Q: What does HSE06@PBE give for ordered Ba0.5Sr0.5ZrO3 (space group Fm-3m) (+1.6% biaxial strain in the (111) plane, other dimensions held)?
A: The calculated VBM–CBM gap is 4.97 eV.

Q: What does PET-OMAD-S (machine-learned potential) give for TiSiC2 (space group P63mc)?
A: The elastic stiffness coefficient c44 is 49.79 GPa, the Hill-averaged Poisson ratio is 0.309, the longitudinal acoustic velocity (polycrystalline average) is 8.925 km s⁻¹, the speed of sound (shear waves, polycrystal) is 4.692 km s⁻¹ and the θD^el is 689.4 K.

Q: What does PET-OMat-S (machine-learned potential) give for ordered ZnS0.5Se0.5 (space group R3m)?
A: The atomic volume is 21.9 Å³ per atom.

Q: What does LDA give for CoGa3 (space group P42/mnm)?
A: The N(E) within ~0.4 eV of EF is 0.364 states/eV per atom.

Q: What does GGA-PBEsol give for ordered Cs0.5Rb0.5GeBr3 (space group Pm)?
A: The formation energy from the elements is -1.20 eV atom⁻¹.

Task: estimate the PBE+D3(BJ) result for trigonal In2S3 (space group P-3m1).
Answer: atomic volume 22.5 Å³ per atom
Experiment gives In2S3 (R-3c) a volume of 21.83 Å³/atom (diffraction).

Q: What does PBE+D3(BJ) give for BiSbS3 (space group R3m) (+1.5% uniaxial strain along [1-100])?
A: The unit-cell edge length a is 3.985 Å, the unit cell dimension c is 27.09 Å, the mass density is 5.765 g/cm³, the average nearest-neighbor distance ⟨dNN⟩ is 2.734 Å, the shortest S–X distance (X in the first shell) is 2.669 Å and the longest S bond length in the first coordination shell is 2.960 Å.

Q: What does WC give for Ni2GeSi (space group Pmm2) (+1% biaxial strain in the (001) plane)?
A: The N(E) within ~0.2 eV of EF is 0.310 states/eV per atom and the average Fermi velocity is 5.795 10⁵ m/s.

Q: What does MACE-MPA-0 (machine-learned potential) give for RuNbN2 (space group R-3m)?
A: The lowest optical-branch frequency at the BZ center (negative for an imaginary mode) is -216.2 cm^-1.

Q: What does HSE06@PBE give for Rb3As5O9 (space group P31m)?
A: The calculated Eg^dir is 4.193 eV.

Q: What does HSE give for a two-dimensional structure of ordered W0.5Mo0.5Te2?
A: The calculated Eg^dir is 1.732 eV.

Task: estimate the vdW-DF2 result for Cu3AsS4 (space group Pmn21) (-1.5% biaxial strain in the (001) plane).
Answer: strain energy 3.356 meV per atom and average in-plane stress (tensile positive) -1.796 GPa

Q: What does bond-order (force field) give for CdZnTe2 (space group P-4m2) (-2% biaxial strain in the (001) plane)?
A: The strain energy is 3.820 meV per atom and the average in-plane stress (tensile positive) is -1.008 GPa.

Task: estimate the GGA-PBEsol result for LiFePO4 (space group Pnma).
Answer: atomic volume 10.2 Å³ per atom
As measured, LiFePO4 (Pnma) has a volume of 10.41 Å³/atom (diffraction).

Task: estimate the LDA result for NbReS2Se2 (space group P-6m2) (-1% uniaxial strain along [1-100]).
Answer: N(E) within ~0.2 eV of EF 0.719 states/eV per atom

Task: estimate the GGA-PBE result for MgLa6Al (space group P4/mmm) (+1% uniaxial strain along [001]).
Answer: calculated VBM–CBM gap 0.00 eV

Task: estimate the r²SCAN result for ordered Zn0.5Hg0.5Se0.5Te0.5 (space group P3m1).
Answer: atomic volume 28.9 Å³ per atom

Q: What does GGA-PBEsol give for a two-dimensional structure of NbSeTe (on the lattice of ReSeTe)?
A: The N(E) within ~0.2 eV of EF is 0.683 states/eV per atom.

Q: What does rev-vdW-DF2 give for a two-dimensional structure of ordered WSnS0.5Te3.5?
A: The N(E) within ~0.2 eV of EF is 0.460 states/eV per atom.

Task: estimate the r²SCAN result for a two-dimensional structure of In6TeSSe4 (+0.8% uniaxial strain in its plane, at right angles to a shortest lattice vector).
Answer: unit-cell edge length a 4.056 Å, lattice parameter b 21.21 Å, average nearest-neighbor distance ⟨dNN⟩ 2.642 Å, distance between the outermost atomic planes 5.597 Å, shortest S–X distance (X in the first shell) 2.539 Å and longest S bond length in the first coordination shell 2.555 Å

Task: estimate the rigid-ion Morse (force field) result for ordered Zr0.25Ti0.75O2 (space group P2).
Answer: atomic volume 10.9 Å³ per atom

Q: What does LDA give for ScB2Sb3 (space group P-6m2) (on the lattice of AlB2Sb3)?
A: The N(E) within ~0.4 eV of EF is 0.500 states/eV per atom.

Q: What does PET-OMat-S (machine-learned potential) give for monoclinic LaTaO4 (+1.5% uniaxial strain along [100])?
A: The strain energy is 1.252 meV per atom and the uniaxial stress σ (positive in tension) is 1.770 GPa.

Q: What does LAK give for ScAlO3 (space group Cm)?
A: The calculated VBM–CBM gap is 3.74 eV.